Na3Ni(CO3)(PO4) (P21/m): theory against experiment

Volume
- calculated, r²SCAN+U: 11.37 Å³/atom
- experiment: 11.46 Å³/atom (300 K, diffraction)